| Crystal | Symmetry | measured | Functional | Volume per atom [A^3/atom] |
|---|---|---|---|---|
| AlInB2N4 | Cm | - | DFT (LDA) | 9.9 |
| ZrTi3S8 | Cmmm | - | DFT-PBE | 20.7 |
| Ge1 O12 Si4 Sn1 | C2, No. 5 | - | DFT-PBEsol | 13.6 |
| Al1 In1 Se2 Te1 | Cm, No. 8 | - | PBE+D3(BJ) | 25.5 |
| AlB2-type VB₂ | - | volume = 7.93 Å³/atom (295 K, diffraction) | rev-vdW-DF2 | 7.8 |
| Al5 Ga1 Ti6 | C2/m, No. 12 | - | DFT-PBEsol | 15.7 |
| ordered Ba₀.₅Ca₀.₅SnO₃ | P4/mmm, No. 123 | - | DFT (LDA) | 13.2 |
| α-Rh₂O₃ | - | - | PET-OMAD-S+D3(BJ) (machine-learned potential) | 10.3 |
| N2 Sc1 Y1 | P4/mmm, No. 123 | - | PET-MAD-S 1.6 (machine-learned potential) | 13.1 |
| Ge1 Mn3 | P6₃/mmc, No. 194 | - | SevenNet-l3i5 (machine-learned potential) | 12.1 |
| Pd1 S1 Se1 | Pca2₁, No. 29 | - | DFT-PBEsol | 19.7 |
| Bi1 Pb1 | P4/mmm, No. 123 | - | DFT-PBEsol | 30.3 |
| Mo3SiC4 | P-43m | - | DFT-PBE | 12.3 |
| Al1 In1 O3 | P6₃/mmc, No. 194 | - | DFT-PBE | 11.3 |
| Al1 In2 Sb3 | Pm, No. 6 | - | DFT-PBEsol | 32.7 |
| Al3 N2 P2 Y1 | Cm, No. 8 | - | DFT-PBEsol | 16.2 |